lithium iron dioxide [I4̄2d, tetragonal] / HSE06 / net spin moment: 0.00 Bohr magnetons per atom
CsCaFe₄As₄ (cesium calcium iron arsenide) [P4/mmm, tetragonal] / r²SCAN / cell volume per atom: 21.3 A^3/atom
Ruddlesden-Popper Sr₃Cr₂O₇ / PBE / cell volume per atom: 12.4 A^3/atom
Li₄CuAlS₄ (lithium copper aluminum sulfide) [P2₁/m, monoclinic] / PBE / E_f: -1.13 eV atom⁻¹
Eu₂Pd₆Cu intermetallic [Fm3̄m, cubic] / r²SCAN / cell volume per atom: 18.4 A^3/atom
TlNbSe₃ (thallium niobium selenide) [Cmc2₁, orthorhombic] / r²SCAN / net spin moment: 0.00 Bohr magnetons per atom
La2CoCrO6 [Fm-3m] / r²SCAN / E_f: -2.84 eV atom⁻¹
Ta₂W intermetallic [I4/mmm, tetragonal] / r²SCAN / shear modulus μ: 62 GPa / elastic modulus: 171 GPa
Fe₂Si₃ (iron silicide) [P4̄c2, tetragonal] / r²SCAN / cell volume per atom: 11.7 A^3/atom
La₂TeI₂ [R3̄m, rhombohedral] / r2SCAN+rVV10 / E_f: -1.70 eV atom⁻¹
TmMg₃ intermetallic [P6₃/mmc, hexagonal], no spin / r²SCAN / cell volume per atom: 24.5 A^3/atom
Cs₂SiH₂Br₄ [P4/mmm, tetragonal] / G0W0 with the Bethe-Salpeter equation (from r2SCAN) / lowest direct exciton energy (G0W0+BSE): 5.06 eV / calculated exciton binding energy included in the optical gap: 1.02 eV
titanite-type CaAlTaO₅ / PBE / calculated density: 5.24 g/cc / energy relative to competing phases: -6 meV/atom / cohesive energy: 6.67 eV atom⁻¹
Ir₂Se₂BrCl [Pmc2₁, orthorhombic] / HSE06 / calculated minimum direct band gap: 2.47 eV
Mn₃WO₆ (manganese tungsten oxide) [R3̄, rhombohedral] / r2SCAN+U / donor d-state share of the VB top or acceptor d-state share of the CB bottom (whichever is smaller): 47 %
Sr₃FeMoO₇ (strontium iron molybdenum oxide) [I4mm, tetragonal] / r²SCAN / net spin moment: 0.04 Bohr magnetons per atom
Cs3EuBr3Cl2 [Pc] / PBE / largest local moment: 6.83 μ_B / magnetic polarization J: 0.17 T / min(E_non-FM) − EFM: 0.0 meV per magnetic atom
YCo3Ni2 [P6/mmm] / r²SCAN / cell volume per atom: 13.6 A^3/atom
YCo₂Ga intermetallic [Pmma, orthorhombic] / r²SCAN / calculated density: 6.96 g/cc / energy relative to competing phases: 38 meV/atom / cohesive energy: 4.45 eV atom⁻¹ / total DOS at the Fermi energy: 0.62 per eV per atom
LuOCl [R-3m] / an optimally tuned hybrid with spin-orbit coupling / calculated bandgap: 7.93 eV
scandium tungstate [R3, rhombohedral] / r²SCAN / calculated density: 4.06 g/cc / energy relative to competing phases: 55 meV/atom / cohesive energy: 6.62 eV atom⁻¹; vs expt.: Sc2W3O12 (Pbcn): density = 4.49 g/cm³
KAu₂BiP₂ (potassium gold bismuth phosphide) [C2/c, monoclinic] / r2SCAN+rVV10 / shear modulus μ: 15 GPa / elastic modulus: 42 GPa
Na3NbO4 [Fmm2] / r²SCAN / calculated density: 3.60 g/cc / energy relative to competing phases: 86 meV/atom / cohesive energy: 4.98 eV atom⁻¹; vs expt.: Na3NbO4 (form A, monoclinic, C2/m): density = 3.84 g/cm³ (X-ray density, Z = 8, X-ray powder diffraction)
HfZrCo₆B₄ (hafnium zirconium cobalt boride) [P6/mmm, hexagonal] / r²SCAN / calculated density: 9.14 g/cc / energy relative to competing phases: 53 meV/atom / cohesive energy: 5.91 eV atom⁻¹ / total DOS at the Fermi energy: 0.38 per eV per atom
UTa₅Si₃ (uranium tantalum silicide) [Fmmm, orthorhombic] / PBE / net spin moment: 0.21 Bohr magnetons per atom
La3Se4 [I-43d] / PBE / cell volume per atom: 26.9 A^3/atom; vs expt.: volume = 26.56 Å³/atom (diffraction)
GdBiThO₂ (gadolinium bismuth thorium oxide) [Cmce, orthorhombic] / r²SCAN / cell volume per atom: 20.7 A^3/atom
FeThTe₃ (iron thorium telluride) [Cmcm, orthorhombic] / r²SCAN / calculated minimum direct band gap: 0.66 eV
BaMg2FeTe4I [I4/mcm] / PBE / largest local moment: 3.18 μ_B / magnetic polarization J: 0.00 T / min(E_non-FM) − EFM: -182 meV per magnetic atom
tripotassium orthovanadate [Cmc2₁, orthorhombic] / r²SCAN / calculated density: 2.64 g/cc / energy relative to competing phases: 36 meV/atom / cohesive energy: 4.66 eV atom⁻¹
LiCaFeF₆ (lithium calcium iron fluoride) [P1, triclinic] / r²SCAN / net spin moment: 0.00 Bohr magnetons per atom
RbPb₂ intermetallic [Imma, orthorhombic] / r²SCAN / net spin moment: 0.00 Bohr magnetons per atom